Calculated properties

We ran r2SCAN+rVV10 on PbMnO2 in R-3m and found that its largest atomic spin magnetic moment is 3.851 Bohr magnetons.
We ran HSE06 on InCrO3 in R3c and found that its largest atomic spin magnetic moment is 2.920 Bohr magnetons. Experimentally, InCrO3 (Pnma) has an ordered moment of 2.5 μB (for Cr, at 1.5 K, by neutron diffraction, on a polycrystal).
When GeCr3MnO7 in P6_3 is calculated with r²SCAN, the largest atomic spin magnetic moment is 4.260 Bohr magnetons.
When TiCu3O4 in P2/m (at 1.5 GPa) is calculated with HSE06, the largest atomic spin magnetic moment is 0.725 Bohr magnetons.
When Pd3In2MnO8 in P-1 is calculated with r²SCAN, the largest atomic spin magnetic moment is 3.810 Bohr magnetons.
When Ruddlesden-Popper Sr3Fe2O6 is calculated with r²SCAN, the largest atomic spin magnetic moment is 3.870 Bohr magnetons.
We ran GGA-PBEsol on Li12Mn4SO11 in Amm2 (+2% biaxial strain in the (010) plane) (remark: not the ground state) and found that its largest atomic spin magnetic moment is 2.908 Bohr magnetons, its strain energy Es is 3.920 meV atom⁻¹ and its avg. in-plane stress (+ = tension) is 2.951 GPa.
We ran GGA-PBE on MnP-type FeP (+3% biaxial strain in the (010) plane) and found that its largest atomic spin magnetic moment is 0.654 Bohr magnetons. Measurements on unstrained FeP (MnP-type orthorhombic, helimagnetic, Pnma) find an ordered moment of 0.37 μB (for Fe, neutron diffraction).
We ran r²SCAN on Cs2Na2VO4 in C2/m and found that its largest atomic spin magnetic moment is 0.900 Bohr magnetons.
When Li6TiCr2F18 in P-3m1 is calculated with r²SCAN, the largest atomic spin magnetic moment is 1.980 Bohr magnetons.
We ran LDA on NiCO3 in R-3c and found that its largest atomic spin magnetic moment is 1.444 Bohr magnetons. Measurements on it find an ordered moment of 1.9 μB (for Ni, at 4.5 K, by neutron diffraction, on a powder).
When CdMnSe2 in Cm (+2.25% uniaxial strain along [001], other dimensions held) is calculated with LDA, the largest atomic spin magnetic moment is 4.004 Bohr magnetons.
We ran GGA-PBE on La2MnVO6 in R-3 and found that its largest atomic spin magnetic moment is 4.057 Bohr magnetons.
When Ag3VIrO5 in P1 is calculated with PBE+U, the largest atomic spin magnetic moment is 1.900 Bohr magnetons.
When LaYCr2O6 in R3 is calculated with GGA-PBE, the largest atomic spin magnetic moment is 2.526 Bohr magnetons.
We ran rSCAN on FeSbO4 in Cmmm (+1.2% uniaxial strain along [010]) and found that its largest atomic spin magnetic moment is 4.136 Bohr magnetons.